| Crystal | Symmetry | Case | Functional | Result | expt. |
|---|---|---|---|---|---|
| WVNaO6 | P-3 | - | r2SCAN | formation energy -2.38 eV per atom | - |
| SnCs3F5 | Pc | - | r2SCAN+rVV10 | mean atomic volume 23.9 A^3/atom | - |
| MnLaON | R-3m | - | r2SCAN | crystal density 6.20 g/cm^3; cohesive energy 5.61 eV per atom | - |
| cubic BaCl2 | Fm-3m | - | PBE | mean atomic volume 33.5 A^3/atom | volume 32.95 Å³/atom (diffraction) |
| Ag3RbS2 | P-3m1 | - | r2SCAN | net magnetization 0.00 μ_B/atom | - |
| Pb3SiO5 | R3 | - | r2SCAN+rVV10 | formation energy -1.85 eV per atom | - |
| Pb2Mn3H2P4O16 | P21/c | - | r2SCAN | crystal density 4.79 g/cm^3; formation energy with respect to competing phases -2 meV atom⁻¹; cohesive energy 5.04 eV per atom | - |
| InIr3NpCa | P-3m1 | - | r2SCAN | maximum local magnetic moment 3.58 μB; saturation magnetization 0.37 T; absolute spin polarisation at the Fermi level 17 %; lowest energy among non-FM spin configurations, referenced to FM 4.4 meV per magnetic atom | - |
| SnAg2Li2 | R-3m | - | r2SCAN | net magnetization 0.00 μ_B/atom | - |
| HfCoF6 | P-1 | - | r2SCAN+U | maximum local magnetic moment 2.66 μB; saturation magnetization 0.30 T; lowest energy among non-FM spin configurations, referenced to FM 0.0 meV per magnetic atom | - |
| CuCd2AlTe4 | I-4 | - | HSE06 | calculated band gap 1.72 eV | - |
| CaMnO3 | Imma | - | r2SCAN+U | formation energy -2.53 eV per atom | CaMnO3 (Pnma): formation enthalpy -1238 kJ/mol, or -2.566 eV/atom (powder) |
| B2 calcium monotelluride | - | - | r2SCAN+rVV10 | crystal density 4.70 g/cm^3; formation energy with respect to competing phases 348 meV atom⁻¹; cohesive energy 3.94 eV per atom | CaTe (B1, Fm-3m): density 4.33 g/cm³; CaTe (Fm-3m): cohesive energy 662 kJ/mol (heats of formation) |
| NbTiZr | P3m1 | - | PBE | formation energy 0.09 eV per atom | - |
| Ta3Ni4Be2Si2 | Immm | - | PBE | crystal density 10.29 g/cm^3; formation energy with respect to competing phases 110 meV atom⁻¹; cohesive energy 5.91 eV per atom; DOS(EF) 0.45 per eV per atom | - |
| lithium aluminium sulfate | C2 | - | HSE06 | mean atomic volume 15.2 A^3/atom | - |
| Pb5I2F8 | R3m | - | r2SCAN+rVV10 | formation energy -2.19 eV per atom | - |
| FePSe3 | P-1 | - | r2SCAN+rVV10 | net magnetization 0.00 μ_B/atom | - |
| MnB2O4 | I-4 | double counting: following, kelvin: 600 | PBEsol+DMFT at 600 K, paramagnetic | Eg (DMFT, paramagnetic) 6.4 eV; max. long-lived local moment mz (DMFT, PM phase) 4.9 μB; largest instantaneous local magnetic moment along one axis from DMFT 4.88 μB | - |
| TiRaS3 | Pm-3m | - | r2SCAN+rVV10 | net magnetization 0.00 μ_B/atom | - |
| Pt5La | P6/mmm | - | r2SCAN | modulus of elasticity in shear 77 GPa; E 203 GPa | - |
| NiCo4Zr3B2 | P4/mbm | - | r2SCAN | formation energy -0.43 eV per atom | - |
| YMn2GeC | Cmcm | - | r2SCAN | crystal density 6.26 g/cm^3; formation energy with respect to competing phases 33 meV atom⁻¹; cohesive energy 4.87 eV per atom; DOS(EF) 0.46 per eV per atom | - |
| cobalt metaborate | Imm2 | - | r2SCAN | formation energy with respect to competing phases 45 meV atom⁻¹ | - |